r²SCAN+rVV10 predicts that the random-alloy phase of ZnSn0.375Ge0.625As2 (No. 122) has a formation energy per atom of -0.22 eV atom⁻¹.
r²SCAN+rVV10 predicts that HgGeBr4 (C2/m) has a formation energy per atom of -0.53 eV atom⁻¹.
r2SCAN gives a random alloy of Ti2Ga0.25Sn0.75C (P63/mmc) a formation energy per atom of -0.83 eV atom⁻¹.
r²SCAN+U predicts that YMn2O5 (Pbam) has a formation energy per atom of -2.67 eV atom⁻¹.
r2SCAN gives La2ZrS5 (Pnma) a formation energy per atom of -2.30 eV atom⁻¹.
r2SCAN gives a random alloy of Sc3InN0.5C0.5 (Pm-3m) a formation energy per atom of -1.05 eV atom⁻¹.
r2SCAN gives trigonal Mg2Ir3Sb (No. 164) a formation energy per atom of -0.36 eV atom⁻¹.
r2SCAN gives triclinic potassium orthostannate (No. 2) a formation energy per atom of -1.68 eV atom⁻¹.
r²SCAN+rVV10 gives the random-alloy phase of Mg0.622Zn0.378Se (No. 216) a formation energy per atom of -1.20 eV atom⁻¹.
r2SCAN predicts that trigonal Ti2WO6 (No. 162) has a formation energy per atom of -2.82 eV atom⁻¹.
r²SCAN+rVV10 gives orthorhombic RbH2I (No. 59) a formation energy per atom of -0.83 eV atom⁻¹.
r²SCAN+rVV10 predicts that triclinic RbDyGe2I8 (No. 2) has a formation energy per atom of -0.90 eV atom⁻¹.
r²SCAN+rVV10 predicts that the random-alloy phase of Pb0.875Ni0.125S (No. 225) has a formation energy per atom of -0.58 eV atom⁻¹.
r²SCAN+rVV10 predicts that a random alloy of MoSe1.879Te0.121 (R3m) has a formation energy per atom of -0.72 eV atom⁻¹.
r²SCAN+U gives the random-alloy phase of GdV0.75Ga0.25O3 (No. 62) a formation energy per atom of -3.18 eV atom⁻¹.
r2SCAN gives kesterite copper magnesium tin selenide a formation energy per atom of -0.61 eV atom⁻¹.
r²SCAN+U+rVV10 gives YFeF6 (C2/m) a formation energy per atom of -3.44 eV atom⁻¹.
r2SCAN predicts that the random-alloy phase of Ti1.5V1.5B4 (No. 71) has a formation energy per atom of -0.94 eV atom⁻¹.
As measured, Cu12Sb4S13 (I-43m) has a formation enthalpy of -929.8 kJ/mol (powder, 298 K, EMF with a Cu+ solid electrolyte). r2SCAN predicts that tetrahedrite Cu12Sb4S13 has a formation energy per atom of -0.31 eV atom⁻¹.
r2SCAN gives the random-alloy phase of Pd0.5Ir0.5Si (No. 62) a formation energy per atom of -0.67 eV atom⁻¹.
When Ag3AsS3 (R3c) is measured, the formation enthalpy is -111 kJ/mol (by high-temperature calorimetry). r2SCAN gives xanthoconite (silver orthothioarsenite) a formation energy per atom of -0.17 eV atom⁻¹.
r2SCAN predicts that the random-alloy phase of Y0.125Bi0.875VO4 (No. 141) has a formation energy per atom of -2.26 eV atom⁻¹.
r²SCAN+rVV10 gives tetragonal Ag2CdSiTe4 (No. 121) a formation energy per atom of -0.18 eV atom⁻¹.
r2SCAN gives the random-alloy phase of BP0.369As0.631 (No. 216) a formation energy per atom of -0.23 eV atom⁻¹.